Compound, Symmetry, Case, Functional, Remark, Result, lab value
HfVO4, P2/c, -, r2SCAN+U, -, max. atomic moment 0.78 μB; saturation magnetisation μ_0M_s 0.00 T; magnetic energy difference ΔE = E_other − EFM (lowest-energy other order) -1 meV per magnetic atom, -
orthorhombic Sn₆TlCo₂La₃, Cmmm, -, r2SCAN+rVV10, -, width of the hyperbolic energy window 0.00 eV; chroma 1; CIE 1976 lightness (L*) 76; a* (redness/greenness) 1; yellowness (b*) 0.0; smallest principal plasma frequency ħω_p 2.02 eV, -
orthorhombic Sr₆FeC₂N₇, P2₁2₁2, -, DFT (r2SCAN), -, modulus of rigidity (G) 29 GPa; Young's modulus E 75 GPa, -
Sc2Nb, C2/m, -, DFT (r2SCAN), -, "rms Fermi velocity 2.42 10⁵ m/s; intraband plasma frequency for a-axis polarisation 1.90 eV; ωp,b 3.21 eV; intraband plasma frequency for c-axis polarisation 1.95 eV", -
orthorhombic Ag₂GeS₃, Cmc2₁, -, r2SCAN+rVV10, -, modulus of rigidity (G) 13 GPa; Young's modulus E 36 GPa, -
(001) tetragonal Mo₅Ge₃ surface, I4/mcm, -, DFT-PBEsol, -, surface energy γ 2.0 J/m2, -
monoclinic AlScMgO₄, P2/m, -, DFT (r2SCAN), -, bulk elastic modulus 179 GPa, "AlScMgO4 (rhombohedral YbFe2O4-type layered, R-3m): bulk modulus = 143 GPa (300 K, high-pressure synchrotron powder XRD)"
Hg4SeS3, Pmn21, (120) surface, r2SCAN+rVV10, perhaps lowered by a distortion, surface energy γ 0.3 J/m2, -